Computed values

When Mn15Si26 [I-42d] is calculated with r2SCAN, the Mn spin moment is 1.50 μB.
In the lab, MnF2 (P42/mnm) shows an ordered moment of 5 μB (rutile, for Mn). When rutile MnF2 is calculated with vdW-DF-cx, the Mn spin moment is 4.14 μB.
Experiment gives Mn3O4 (I41/amd) an ordered moment of 4.34 μB (hausmannite, for Mn, 4.7 K, tetrahedral A site). We ran optB86b-vdW on Mn3O4 [I41/amd] and found that its Mn spin moment is 3.70 μB.
When MnGeAs2 [I-42d] is calculated with rVV10, the Mn spin moment is 3.62 μB.
We ran MS2 on scacchite (MnCl2) [R-3m] and found that its Mn spin moment is 4.42 μB.
Measurements on Mn2VAl (Fm-3m) find an ordered moment of 1.5 μB (for Mn, give or take 0.3, by neutron diffraction) and an ordered moment of 0.9 μB (for V, by neutron diffraction). We ran MS2 on Heusler Mn2VAl and found that its Mn spin moment is 1.51 μB and its V spin moment is 1.00 μB.
In the lab, Pd2MnSn (Fm-3m) shows an ordered moment of 4.2 μB (for Mn). We ran BEEF-vdW on Pd2MnSn [Fm-3m] and found that its Mn spin moment is 4.09 μB.
Measurements on BiMnO3 (monoclinic perovskite, C2) find an ordered moment of 3.2 μB (for Mn, 20 K, neutron powder diffraction). We ran PBE+U on BiMnO3 [C2/c] and found that its Mn spin moment is 3.48 μB.
Experiment gives BaMn2As2 (I4/mmm) an ordered moment of 3.88 μB (tetragonal ThCr2Si2-type, for Mn, 10 K, neutron powder diffraction). We ran vdW-DF2 on BaMn2As2 [I4/mmm] and found that its Mn spin moment is 3.54 μB.
Experimentally, MnS (Fm-3m) has an ordered moment of 5 μB (α, for Mn, low temperature, neutron diffraction). We ran r2SCAN with its own U and V on alpha-MnS (r2SCAN-optimized structure) and found that its Mn spin moment is 4.51 μB.
As measured, MnNiSb (F-43m) has an ordered moment of 3.79 μB (for Mn, at 15 K, by polarised neutron scattering) and an ordered moment of 0.19 μB (for Ni, at 15 K, by polarised neutron scattering). We ran MS2 on half-Heusler MnNiSb and found that its Mn spin moment is 3.74 μB and its Ni spin moment is 0.20 μB.
We ran optB86b-vdW on MnB4 [P21/c] and found that its Mn spin moment is 0.00 μB.
Experiment gives TbMnO3 (Pnma) an ordered moment of 3.9 μB (single crystal, for Mn, 15 K, neutron diffraction). We ran vdW-DF3-opt2 on perovskite TbMnO3 (remark: 4f moments left out) and found that its Mn spin moment is 2.99 μB.
As measured, CaMn2O4 (Pbcm) has an ordered moment of 3.6 μB (orthorhombic, for Mn, 4.2 K). We ran vdW-DF2 on CaMn2O4 [Pbcm] and found that its Mn spin moment is 3.06 μB.
When YMnO3 (P63cm) is measured, the ordered moment is 3 μB (hexagonal ferroelectric, for Mn, neutron diffraction). When hexagonal YMnO3 [P63cm] is calculated with vdW-DF2, the Mn spin moment is 3.08 μB.
When Pb2MnO4 [P-421c] is calculated with HSEsol, the Mn spin moment is 2.54 μB.